Calculated properties

formula, space group, system, observed, theory, remark, result
ZrHf2S3Se3, No. 156, on the lattice of ZrPt2S3Se3, -, r2SCAN+rVV10, -, theoretical band gap 0.38 eV
BeAlB, No. 216, -, -, LDA, -, density of states within about 0.2 eV of the Fermi level 0.029 states/eV per atom
MnFePt2, No. 119, -, -, r2SCAN, -, energy of formation -0.44 eV per atom
CaPt3ZnAl, No. 10, -, -, r2SCAN, -, energy of formation -0.90 eV per atom
CaTiTeO6, P312, -, -, SevenNet-0 (machine-learned potential), -, energy of formation -2.28 eV per atom
PtTi2S3Se3, No. 156, on the lattice of PtZr2S3Se3, -, rVV10, without LO-TO splitting, top optical phonon 294 cm⁻¹
Cu2SiS3, No. 44, on the lattice of Cu2GeS3, -, PBEsol, without LO-TO splitting, top optical phonon 516 cm⁻¹
CdMgSTe, No. 25, -2.25% biaxial strain in the (100) plane, -, PBEsol, doubtful: it relaxed to a cell whose proportions differ from the given one's by over 8%; without LO-TO splitting, top optical phonon 343 cm⁻¹
Ge3Si6C, Cm, -3% uniaxial strain along [001], -, GFN1-xTB (tight binding), -, "energy relative to the unstrained cell 8.618 meV/atom; uniaxial stress, positive in tension -4.453 GPa"
HfSeTe, No. 156, at 3 GPa, -, r2SCAN+rVV10, -, lowest optical phonon at the zone centre (negative if imaginary) 99.41 cm⁻¹
A15 Nb3Au, -, -, volume = 17.66 Å³/atom (diffraction), WC, -, volume 17.4 Å³ per atom
YAg2, No. 139, -, -, HSE06, -, theoretical band gap 0.00 eV
Pb5Sn3Se8, No. 166, -, -, r2SCAN, -, volume 28.7 Å³ per atom
In2TeS, No. 160, -, -, PBEsol, -, density of states within about 0.2 eV of the Fermi level 0.228 states/eV per atom; mean Fermi velocity 6.289 10⁵ m/s
TiMnCoSn, No. 216, +3% biaxial strain in the (001) plane, -, LDA, -, volume 13.5 Å³ per atom
SrMgPtGe2, No. 119, "+2.25% biaxial strain in the (001) plane, other dimensions held", -, HSE12, -, "density of states within about 0.2 eV of the Fermi level 0.263 states/eV per atom; energy relative to the unstrained cell 10.70 meV/atom; mean in-plane stress, positive in tension 3.539 GPa"